formula & symmetry & case & method & result & experiment \\
\hline
PtCu$_5$Al$_2$ & R-3m & - & PBE & lattice constant a 4.189 Å; lattice constant c 20.55 Å; density 9.037 g/cm³; mean distance to the nearest neighbour 2.504 Å & - \\
AlB2-type NbB2 & P6/mmm & +1.5% uniaxial strain along [1-100] & r²SCAN & lattice constant a 3.136 Å; lattice constant c 3.303 Å; density 6.815 g/cm³; mean distance to the nearest neighbour 2.010 Å; shortest distance from B to its first shell of neighbours 1.795 Å; longest distance from B to its first shell of neighbours 1.821 Å & unstrained NbB2 (hexagonal, P6/mmm): a = 3.09, c = 3.3 Å, density = 6.98 g/cm³ \\
chalcopyrite CuGaSe$_2$ & - & +3% strain applied along the [110] axis & PBEsol & lattice constant a 5.660 Å; lattice constant c 10.88 Å; density 5.553 g/cm³; mean distance to the nearest neighbour 2.400 Å; shortest distance from Se to its first shell of neighbours 2.389 Å; longest distance from Se to its first shell of neighbours 2.450 Å & unstrained CuGaSe2 (chalcopyrite, I-42d): a = 5.618, c = 11.01 Å (298 K), density = 5.56 g/cm³ \\
NaTmO2 & I41/amd & - & PBE & lattice constant a 4.585 Å; lattice constant c 10.29 Å; density 6.873 g/cm³; mean distance to the nearest neighbour 2.291 Å; shortest distance from Tm to its first shell of neighbours 2.285 Å; longest distance from Tm to its first shell of neighbours 2.311 Å & - \\
Pb3ZrTi2O9 & P4mm & - & PBEsol & lattice constant a 3.947 Å; lattice constant c 12.65 Å; density 8.026 g/cm³; mean distance to the nearest neighbour 2.039 Å & - \\
Zn3InAlO6 & R3m & +2% biaxial strain in the (0001) plane & PBE & lattice constant a 3.361 Å; lattice constant c 41.20 Å; density 5.364 g/cm³; mean distance to the nearest neighbour 1.977 Å; shortest distance from O to its first shell of neighbours 1.875 Å; longest distance from O to its first shell of neighbours 2.226 Å & - \\
WMoSe$_3$Te & - & ultrathin sheet, uniaxial strain of +1.5% parallel to the shortest primitive vector & PBEsol & lattice constant a 3.371 Å; lattice constant b 5.729 Å; mean distance to the nearest neighbour 2.547 Å; height between the outermost atoms 3.530 Å; shortest distance from Mo to its first shell of neighbours 2.513 Å; longest distance from Mo to its first shell of neighbours 2.696 Å & - \\
NiPS$_3$ & C2/m & +1% strain applied along the [100] axis & PBE+D3(BJ) & lattice constant a 5.806 Å; lattice constant b 9.935 Å; lattice constant c 6.447 Å; density 3.478 g/cm³; mean distance to the nearest neighbour 2.114 Å; shortest distance from S to its first shell of neighbours 2.039 Å & NiPS3 (C2/m): a = 5.812 Å (on the paper's own axes) \\